Compound	Symmetry	System	measured	Theory	Remark	Result
orthorhombic WFe2B3	Cmcm	-	-	LDA	doubtful: it includes the strain energy of another functional's geometry	formation energy from the elements -0.40 eV atom⁻¹
monoclinic Ti2PtPdSi4	Pm	biaxially strained by -3.6% in the (100) plane	-	WC	-	calculated band gap 0.00 eV
rock-salt magnesium sulfide	-	(111) in-plane biaxial strain of +2.25%, no out-of-plane cell relaxation	-	PET-OMat-S (machine-learned potential)	-	strain energy 9.743 meV atom⁻¹; mean in-plane stress (negative in compression) 3.785 GPa
trigonal BaCd2P2	P-3m1	(0001) in-plane biaxial strain of +1.6%, no out-of-plane cell relaxation	-	PBE	-	mean nearest-neighbor separation 2.841 angstrom; shortest center-to-vertex distance in the Ba coordination polyhedron 3.300 angstrom; longest Ba bond length in the first coordination shell 3.300 angstrom
monoclinic InGaAl2O6	Cm	biaxially strained by -0.75% in the (010) plane	-	LDA	-	hole eff. mass (directional harmonic avg.) 2.734 m_e; strain energy 1.295 meV atom⁻¹; mean in-plane stress (negative in compression) -2.674 GPa
orthorhombic ZnHgH3F	Amm2	-	-	r²SCAN	-	effective mass of electrons 0.36 m_e
cubic CsCu3HfSe4	P-43m	-	-	MACE-MPA-0 (machine-learned potential)	-	formation energy from the elements -0.57 eV atom⁻¹
Sr3Hf2TiO9	P-3m1	-	-	PBEsol	-	mean atomic volume 13.1 Å3/atom
InCu7O4	C2/m	-	-	r²SCAN	-	formation energy from the elements -0.46 eV atom⁻¹
α-GeTe	R3m	at 4 GPa	GeTe (distorted rock salt, R3m) at ambient pressure: band gap 0.6 eV	HSE06	-	calculated band gap 0.55 eV
orthorhombic SnGeSi2O8	Imm2	-	-	PBEsol	-	unit cell dimension a 6.163 angstrom; unit-cell parameter b 6.315 angstrom; c lattice constant 5.758 angstrom; theoretical density 5.565 g/cc; mean nearest-neighbor separation 1.807 angstrom
hexagonal iron selenide	P63/mmc	-	-	HSE03	-	largest atomic spin magnetic moment 3.506 μ_B
tetragonal Ag2In2AsF	P4mm	at 10 GPa	-	LDA	-	N(E) within ~0.2 eV of E_F 0.269 states/eV per atom
corundum-type In2O3	R-3c	+2% biaxial strain in the (0001) plane	unstrained In2O3 (R-3c): volume 12.61 Å³/atom (diffraction)	PBE	-	mean atomic volume 13.5 Å3/atom
cubic CeSb (cerium antimonide)	Fm-3m	biaxially strained by +2% in the (001) plane	unstrained CeSb (magnetically ordered phases, Fm-3m): ordered moment 2 μB (for Ce, quoted from earlier experiments)	TPSS	-	N(E) within ~0.2 eV of E_F 3.926 states/eV per atom; mean carrier speed at the Fermi energy 0.563 10⁵ m/s; spin polarisation near the Fermi level 93.03 %; largest atomic spin magnetic moment 0.791 μ_B; strain energy 8.123 meV atom⁻¹; mean in-plane stress (negative in compression) 3.014 GPa
monoclinic Sc3Ga2AlN6	Cm	at 4 GPa	-	r²SCAN+D3(BJ)	-	effective mass of electrons 0.76 m_e